thortveitite-type Y2Si2O7 was studied in DFT (PBEsol), where its volume per atom equals 13.0 A^3/atom. As measured, Y2Si2O7 (C2/m) has a volume of 12.91 Å³/atom (100 K, diffraction). CdPtSn (space group F-43m) was studied in PET-MAD-S 1.6 (machine-learned potential), where its volume per atom equals 21.7 A^3/atom. Within AM05+U, LaIr2Ga2 (space group I4/mmm) is found to have a volume per atom of 18.3 A^3/atom. Within DFT (PBEsol), Zr4CO (space group P2/m) is found to have a volume per atom of 16.2 A^3/atom.